Simulation summary

r2SCAN+rVV10 gives BaScSiP3 (space group Cmcm) a density of 3.68 g/cm³, an energy above competing phases of 78 meV/atom, a cohesive energy of 4.74 eV/atom and a states at Fermi level of 0.02 per eV per atom.

r²SCAN gives KNaAl2O(BO3)2 (space group C2) a formation energy of -2.78 eV/atom.

r²SCAN gives Sc3NbH8 (space group Pm-3m) a density of 3.79 g/cm³, an energy above competing phases of -29 meV/atom, a cohesive energy of 3.76 eV/atom and a states at Fermi level of 0.07 per eV per atom.

r2SCAN+rVV10 predicts that ArHfCl3 (space group P63/mmc) has a volume of 27.4 Å³/atom.

a learned potential, at 300 K with vibrations, on a structure that the potential relaxed and DFT didn't gives BaCu2Ge2O7 (space group Pnma) a volume at 300 K with vibrations by a learned potential of 13.83 Å³ per atom. Measurements on it find a volume of 13.83 Å³/atom (diffraction).

r²SCAN gives Li3VS4 (space group P-43m) a volume of 26.1 Å³/atom.

r²SCAN predicts that rocksalt lithium bromide (space group Fm-3m) has a density of 3.50 g/cm³ and a cohesive energy of 3.19 eV/atom. Experiment gives it a density of 3.46 g/cm³ (theoretical density) and a cohesive energy of 622.48 kJ/mol, or 3.2258 eV per atom (298 K).

PBEsol, harmonic gives Zr2Cu2Cd (space group P4/mbm) a lowest optical phonon at Γ (negative if imaginary) by PBEsol of 90 cm⁻¹, a highest phonon at Γ without the LO shift by PBEsol of 232 cm⁻¹, a lowest phonon among the waves that double the cell (negative if imaginary) by PBEsol of -74 cm⁻¹, a most imaginary phonon (negative, or 0 if there is none) by PBEsol of -74 cm⁻¹ and a top of the phonon spectrum by PBEsol of 237 cm⁻¹.